Computed values

We ran r2SCAN on the (10-10) surface of NiAs-type MnSb [P63/mmc] and found that its E_vac − EF is 4.64 eV.
We ran r2SCAN+rVV10 on a (001)-oriented surface of CaSnSr [Pnma] and found that its surface energy is 0.77 J m⁻².
When a (10-13)-oriented surface of Mn3Pt [P6_3/mmc] is calculated with r2SCAN, the E_vac − EF is 4.21 eV.
When Ba13Nb14O42 [P-1] is calculated with HSE06, the volume per atom is 13.7 Å^3/atom.
We ran r2SCAN on a (131)-oriented surface of NiSi2Zr [Cmcm] (no spin) and found that its E_vac − EF is 4.35 eV.
When CaN10Si7 [Pc] is calculated with r2SCAN, the total magnetic moment per atom is 0.00 μB/atom.
When molybdenum borocarbide [Cmcm] is calculated with r2SCAN, the incompressibility is 333 GPa.
When barium zinc oxysulfide [Cmcm] is calculated with HSE06, the calculated direct band gap is 3.76 eV.
We ran r2SCAN on a (211)-oriented surface of β-AuTi3 [Pm-3n] and found that its E_vac − EF is 3.73 eV.
When Cd3Ti4 [I4/mmm] is calculated with r2SCAN, the crystal density is 6.78 g/cm³, the energy above the convex hull of competing phases is 2 meV atom⁻¹, the cohesive energy per atom is 3.21 eV atom⁻¹ and the electronic density of states at the Fermi level N(EF) is 0.58 per eV per atom.
We ran r2SCAN on a (11-1)-oriented surface of Mo2O12Y5 [C2/m] and found that its surface energy is 1.28 J m⁻².
When coesite (silica) is calculated with HSE06, the calculated direct band gap is 7.90 eV. Measurements on SiO2 (P42/mnm) find an optical gap of 8.75 eV (single crystal, 290 K, optical absorption threshold).
We ran HSE06 on CuIn3P2S2 [P-4m2] and found that its calculated electronic band gap is 1.06 eV.
When BiSbTe3 [R3m] is calculated with the RPA on formation and cohesion (on r2SCAN's orbitals), the RPA cohesive energy is 2.56 eV atom⁻¹ and the RPA energy of formation ΔEf is -0.177 eV atom⁻¹.
We ran r2SCAN on a (311)-oriented surface of CeKO6SbSr [F-43m] (remark: perhaps lowered by a distortion) and found that its surface energy is 1.20 J m⁻².
We ran r2SCAN+rVV10 on RbLiS [P4/nmm] and found that its enthalpy of formation is -1.41 eV atom⁻¹.